When Pb7PtI16 in C2/m, #12 (no spin) is calculated with rev-vdW-DF2, the atomic volume is 41 Å3/atom.
When SmRh in Pm-3m, #221 (no spin) is calculated with PBE, the atomic volume is 21 Å3/atom. Experiment gives SmRh (Pm-3m) a volume of 20.78 Å³/atom (diffraction).
We ran r2SCAN+rVV10 on chalcopyrite zinc silicon arsenide and found that its atomic volume is 21 Å3/atom.
We ran r2SCAN on Ca4PtO6 in C2/m, #12 and found that its atomic volume is 14 Å3/atom. Experimentally, Ca4PtO6 (R-3c) has a volume of 12.87 Å³/atom (296 K, diffraction).
When HfZr2Ga5Bi2 in I4/mmm, #139 is calculated with r2SCAN, the atomic volume is 20 Å3/atom.
When Ra3MgS3Br2 in P63/mcm, #193 is calculated with r2SCAN, the atomic volume is 30 Å3/atom.
When MgGaB3 in R-3m, #166 is calculated with r2SCAN, the atomic volume is 10 Å3/atom.
When Sr3GaAlAs4 in C2, #5 is calculated with r2SCAN+rVV10, the atomic volume is 27 Å3/atom.
When WNiP in Pnma, #62 is calculated with r2SCAN, the atomic volume is 12 Å3/atom.
We ran r2SCAN+rVV10 on CdTaAsO6 in P312, #149 and found that its atomic volume is 12 Å3/atom.
When YbPt2Pb in Pmma, #51 is calculated with r2SCAN+rVV10, the atomic volume is 21 Å3/atom.
We ran vdW-DF-cx on Al2SnSe4 in C2, #5 and found that its atomic volume is 26 Å3/atom.
When Na2Ba2UO2S4 in P-1, #2 is calculated with r2SCAN, the atomic volume is 23 Å3/atom. Experiment gives Na2Ba2UO2S4 (P-1) a volume of 22.92 Å³/atom (100 K, diffraction).
When YPt2Pb in P63/mmc, #194 is calculated with r2SCAN, the atomic volume is 21 Å3/atom.
We ran PBE on KLiIr4B4 in P4/mmm, #123 and found that its atomic volume is 15 Å3/atom.
We ran r2SCAN on Na3O(N3) in I4/mcm, #140 and found that its atomic volume is 14 Å3/atom.
We ran vdW-DF-cx on barium hydride chloride (BaHCl) in P4/nmm, #129 and found that its atomic volume is 22 Å3/atom. In experiments on it, the volume is 23.29 Å³/atom (diffraction).
We ran r2SCAN+rVV10 on Ca3O2(OH)2 in R-3m and found that its atomic volume is 12 Å3/atom.
We ran r2SCAN on LaPdGe in Pnma, #62 and found that its atomic volume is 22 Å3/atom.
We ran PBE on VPS in Immm, #71 and found that its atomic volume is 14 Å3/atom.
We ran r2SCAN on Na2Ca2Ta3O10 in I4/mmm, #139 and found that its atomic volume is 13 Å3/atom. When it is measured, the volume is 12.73 Å³/atom (diffraction).
We ran r2SCAN on Ba4Cu2O7 in C2/m, #12 and found that its atomic volume is 16 Å3/atom.
We ran r2SCAN on Ac8(AsO3)7(AsO4) in Pm, #6 and found that its atomic volume is 15 Å3/atom.
We ran r2SCAN on potassium heptafluoroprotactinate(V) (K2PaF7) in C2/c, #15 and found that its atomic volume is 15 Å3/atom. As measured, it has a volume of 15.44 Å³/atom (diffraction).